Computed values

compound & space group & system & measured & functional & remark & result \\
\hline
BaSr2S3 & P-3m1 & - & - & HSE06+BSE & - & index of refraction at 589 nm (excitons included) 2.386 \\
Sb₂S₂Se & R3̄m, rhombohedral & - & - & vdW-DF-cx & - & lowest optical phonon frequency at Γ (imaginary shown as negative) 60.98 cm-1 \\
CsCl-type ScCu & - & - & volume 17.26 Å³/atom (diffraction) & PET-OMAD-S (machine-learned potential) & - & V/N 16.5 Å3/atom \\
Zr₂CSb & P6₃/mmc, hexagonal & - & - & HISS & without LO-TO splitting & highest phonon wavenumber at q = 0 (without LO–TO splitting) 560 cm-1 \\
SrPtSi₃ & I4mm, tetragonal & at 5 GPa & - & DFT-r2SCAN & - & calculated electronic band gap 0.00 eV \\
WV₃N₄ & Pmm2, orthorhombic & - & - & DFT-HSE06 & - & density of electronic states g(E) within roughly 0.2 eV on either side of the Fermi level 0.181 states/eV per atom \\
MnCoNiTl & F-43m & - & - & PET-OMat-S (machine-learned potential) & - & isotropic aggregate V_P 3.977 km s⁻¹; polycrystalline transverse sound velocity 1.959 km s⁻¹; Debye temperature Θ_D from the average sound velocity 270.6 K \\
MnV₃Se₈ & P3̄m1, trigonal & - & - & DFT-HSE06 & doubtful: it includes the strain energy of another functional's geometry & formation energy referenced to the P3̄m1 phases of MnSe₂ and VSe₂ -5.102 meV per atom \\